{"compound": "orthorhombic TiSiS₂", "space_group": "Pmm2", "system": "+1% uniaxial strain parallel to [100]", "method": "LDA", "calculated band gap [eV]": 0.00}
{"compound": "α-quartz SiO₂", "space_group": "P3₂21", "method": "rigid-ion Morse (force field)", "volume [Å³/atom]": 12.7, "expt.": "volume = 12.57 Å³/atom (diffraction)"}
{"compound": "CdI2-type FeBr₂", "system": "+2% uniaxial strain parallel to [112̄0]", "method": "rev-vdW-DF2", "lattice constant a [Å]": 3.679, "lattice constant c [Å]": 6.182, "density [g/cm³]": 4.883, "mean distance to the nearest neighbour [Å]": 2.593, "shortest distance from Fe to its first shell of neighbours [Å]": 2.593, "longest distance from Fe to its first shell of neighbours [Å]": 2.617, "expt.": "unstrained FeBr2 (CdI2 type, P-3m1): a = 3.74, c = 6.17 Å; unstrained FeBr2 (P-3m1): density = 4.64 g/cm³ (298 K)"}
{"compound": "trigonal ordered InAs₀.₅Sb₀.₅", "space_group": "P3m1", "method": "RPBE", "volume [Å³/atom]": 33.8}
{"compound": "trigonal ordered MoSe₁.₅Te₀.₅", "space_group": "P3m1", "system": "-1.5% biaxial strain parallel to (0001)", "method": "PBE+D3(BJ)", "strain normal to the (0001) plane [%]": 0.642}
{"compound": "Na2CoSe2O8", "space_group": "C2/c", "method": "r2SCAN", "net moment [μB/atom]": 0.00}
{"compound": "Au3Pd5Sn8", "space_group": "Pm", "system": "on the lattice of Au3Cu5Sn8", "method": "LDA+SOC", "density of states within about 0.4 eV of the Fermi level [states/eV per atom]": 0.418}
{"compound": "tetragonal Sr₃HfZr₂O₉", "space_group": "P4/mmm", "system": "+1% uniaxial strain parallel to [001]", "method": "revTPSS", "mean electron mass [m_e]": 0.50}